Computed values

ZrGeTe (space group P4/nmm); PBEsol (remark: without LO-TO splitting); highest-frequency Γ mode without LO–TO splitting: 239 cm⁻¹
LaAuTe2 (space group #12); PBEsol (remark: without LO-TO splitting); highest-frequency Γ mode without LO–TO splitting: 179 cm⁻¹
KRbTl2O2 (space group #8), -2.4% biaxial strain in the (010) plane, other dimensions held; PBEsol (remark: without LO-TO splitting); highest-frequency Γ mode without LO–TO splitting: 368 cm⁻¹
SrSiNb2O8 (space group #12); HSE12s (remark: without LO-TO splitting); highest-frequency Γ mode without LO–TO splitting: 1001 cm⁻¹
CO2 (space group R-3c); HSE06+D3(BJ) (remark: without LO-TO splitting); highest-frequency Γ mode without LO–TO splitting: 2444 cm⁻¹ [experimental value: CO2 (alpha-CO2 (cubic), Pa-3): highest zone-centre phonon 2344 cm⁻¹ (film, 65 K, infrared transmission spectroscopy)]
Li3PSe4 (space group #31); HSE06 (remark: without LO-TO splitting); highest-frequency Γ mode without LO–TO splitting: 460 cm⁻¹
Ba2Zn (space group #140); PBEsol (remark: without LO-TO splitting); highest-frequency Γ mode without LO–TO splitting: 100 cm⁻¹
TiMoN2 (space group #141); SevenNet-l3i5 (machine-learned potential) (remark: without LO-TO splitting); highest-frequency Γ mode without LO–TO splitting: 343 cm⁻¹
CuSn4 (space group #68), -1% uniaxial strain along [010]; PBEsol (remark: without LO-TO splitting); highest-frequency Γ mode without LO–TO splitting: 161 cm⁻¹
BeHg2Zn2Se5 (space group #119); PBEsol (remark: without LO-TO splitting); highest-frequency Γ mode without LO–TO splitting: 468 cm⁻¹
SnSi3 (space group Imm2), +1.6% uniaxial strain along [001]; PBEsol (remark: without LO-TO splitting); highest-frequency Γ mode without LO–TO splitting: 458 cm⁻¹
Zr4CN (space group Cmmm), +1% biaxial strain in the (010) plane; r2SCAN (remark: without LO-TO splitting); highest-frequency Γ mode without LO–TO splitting: 584 cm⁻¹
BeZn5SSe5 (space group #6), at 1 GPa; PBEsol (remark: without LO-TO splitting); highest-frequency Γ mode without LO–TO splitting: 488 cm⁻¹
SnGeSiO6 (space group #149); HSE06 (remark: without LO-TO splitting); highest-frequency Γ mode without LO–TO splitting: 798 cm⁻¹
ZrCo2P2 (space group #164), at 3 GPa; MACE-MPA-0 (machine-learned potential) (remark: without LO-TO splitting); highest-frequency Γ mode without LO–TO splitting: 388 cm⁻¹
HfRh2Cu (space group #123); r2SCAN (remark: without LO-TO splitting); highest-frequency Γ mode without LO–TO splitting: 215 cm⁻¹